{"compound": "orthorhombic YRuGa2", "space_group": "Pnma", "method": "r²SCAN", "cell volume per atom [A^3/atom]": 19}
{"compound": "Hf2Ta2Rh", "space_group": "I4/mmm", "system": "(103) surface", "method": "r²SCAN", "work function Φ [eV]": 3.9}
{"compound": "triclinic Co3Ge2Si", "space_group": "P1", "method": "r²SCAN", "transport spin polarisation Pt (negative for minority spin) [%]": 0.00, "minimum plasma energy ħω_p over all directions [eV]": 0.89, "largest principal plasma frequency [eV]": 0.94, "ρ0λ [10⁻¹⁶ Ω m²]": 93.8, "ρλ along the best axis [10⁻¹⁶ Ω m²]": 88.8, "(ρλ)_max (worst axis) [10⁻¹⁶ Ω m²]": 102.1}
{"compound": "BaPb6Sn2", "space_group": "P4/mmm", "method": "r²SCAN", "cell volume per atom [A^3/atom]": 33}
{"compound": "RbLaS2", "space_group": "R-3m", "method": "r²SCAN", "ΔHf [eV/atom]": -2.2}
{"compound": "zincospiroffite (Zn2Te3O8)", "system": "temperature: 300, mass of: Zn, mass: 24.3", "method": "Boltzmann equation in r2SCAN, with Zn's mass set to 24.3", "average lattice thermal conductivity at room temperature (BTE, r2SCAN) with the atomic mass of one element changed [W/m-K]": 2.06, "lattice thermal conductivity along the most conductive direction at room temperature (BTE, r2SCAN, atomic mass of one element changed) [W/m-K]": 2.55, "lattice thermal conductivity along the least conductive direction at room temperature (BTE, r2SCAN, one element's atomic mass modified) [W/m-K]": 1.80, "κ_lat anisotropy ratio (max/min) at room temperature from the r2SCAN phonon BTE with mass substitution on a single element": 1.42, "r2SCAN BTE isotope-pure κph at room temperature, averaged over directions, with one element assigned a different mass [W/m-K]": 2.07, "average phonon linewidth-to-frequency ratio at room temperature from the r2SCAN Boltzmann transport equation with the mass of one element modified [%]": 3.73}
{"compound": "cubic Ta2WOs(111)", "space_group": "Fm-3m", "method": "r²SCAN", "specific surface energy [J/m2]": 3.7}
{"compound": "Ba2ZnSi2O7", "space_group": "C2/c", "method": "TASK", "computed min. direct gap minus Eg (TASK mGGA) [eV]": 0.13}
{"compound": "α-dibismuth tritelluride", "method": "r2SCAN+rVV10", "cell volume per atom [A^3/atom]": 35, "measured": "volume 33.87 Å³/atom (diffraction)"}
{"compound": "AgIn3P2Te2", "space_group": "P-4m2", "system": "temperature: 300", "method": "HSE", "lattice thermal conductivity (LTC) along the highest-LTC direction, HSE06-BTE, 300 K [W/m-K]": 3.64, "average isotopically pure lattice thermal conductivity at room temperature (BTE, HSE06) [W/m-K]": 2.98, "4ph share of the total scattering rate of heat-carrying phonons at room temperature (HSE06 phonon BTE) [%]": 26.0, "mean free path above which phonons carry half of the heat at room temperature (Boltzmann transport, HSE06) [nm]": 26.2, "κph(300 K) along a from HSE06 Boltzmann transport calculations [W/m-K]": 3.64, "HSE06-BTE κl ∥ b at room temperature [W/m-K]": 3.64}
{"compound": "CaBeO2", "space_group": "I-42d", "method": "r²SCAN", "calculated density [g/cm³]": 3.33, "energy above the convex hull of competing phases [meV atom⁻¹]": 187, "E_coh per atom [eV/atom]": 5.80}
{"compound": "tetragonal Sc3SiC", "space_group": "P4/mbm", "method": "r²SCAN", "cell volume per atom [A^3/atom]": 17}
{"compound": "Sc2N", "space_group": "R-3m", "method": "r²SCAN", "intermediate-to-maximum principal plasma frequency ratio": 1, "α_sol (flat surface) [%]": 53, "visible light transmission (VLT) at 10 nm film thickness [%]": 47, "plasmonic figure of merit −ε′/ε″ at 633 nm": 0.00, "reflectance (633 nm) [%]": 48, "reflectance difference between polarizations at 633 nm [points]": 13}
{"compound": "trigonal MnFeSi", "space_group": "P-3m1", "method": "r²SCAN", "ΔHf [eV/atom]": -0.3}
{"compound": "orthorhombic ThSc4", "space_group": "Cmmm", "method": "the Boltzmann equation for a metal (r2SCAN, scaled by Ziman's formula, with PBEsol's spin-orbit correction)", "resistivity due to phonon scattering at 77 K, calculated with Ziman's formula [μΩ·cm]": 20.29}
{"compound": "trigonal SrMg2P2", "space_group": "P-3m1", "method": "r²SCAN", "computed electronic band gap [eV]": 1.8}
{"compound": "pseudowollastonite-type barium metagermanate", "space_group": "C2/c", "method": "r2SCANh", "computed direct gap Eg^dir [eV]": 5.25, "calculated density [g/cm³]": 4.71, "energy above the convex hull of competing phases [meV atom⁻¹]": -34, "measured": "BaGeO3 (hexagonal): density 4.73 g/cm³"}
{"compound": "hexagonal Ni2Mn3O8", "space_group": "P63mc", "method": "r2SCAN+U+rVV10", "largest atom-resolved magnetic moment [μ_B]": 2.57, "volume magnetization μ0M [T]": 0.00, "energy advantage of parallel spin alignment over the best alternative arrangement [meV per magnetic atom]": -32}
{"compound": "Rb2Cu2SnTe4", "space_group": "C2/c", "method": "r²SCAN", "cell volume per atom [A^3/atom]": 33}
{"compound": "double perovskite Ba2MnMoO6", "space_group": "Fm-3m", "method": "Boltzmann equation in the hybrid HSE06", "mean phonon Γ/ω (HSE06, 300 K) [%]": 3.2}
{"compound": "Ni3In2S2", "space_group": "R-3m", "method": "isotropic Eliashberg theory in PBEsol", "isotropic Eliashberg Tc [K]": 0.0}
{"compound": "schafarzikite-type zinc antimonite", "method": "r²SCAN", "bulk modulus B0 [GPa]": 54}
{"compound": "rhombohedral LiGe3SbTe5", "space_group": "R3m", "method": "Boltzmann equation in r2SCAN+rVV10", "fraction of the phonon thermal conductivity carried by interband tunneling at room temperature (r2SCAN BTE) [%]": 24.00, "ratio of largest to smallest principal lattice thermal conductivity at room temperature from the phonon Boltzmann equation at the r²SCAN level": 2.62, "300 K lattice thermal conductivity (LTC) in the lowest-κ direction from r2SCAN Boltzmann transport calculations [W/m-K]": 0.48, "mean relative phonon linewidth at room temperature (BTE, r2SCAN) [%]": 5.90, "average lattice thermal conductivity at room temperature (r2SCAN+rVV10) [W/m-K]": 1}
{"compound": "Mg14HgCdO16", "space_group": "P4/mmm", "method": "HSE", "cell volume per atom [A^3/atom]": 10}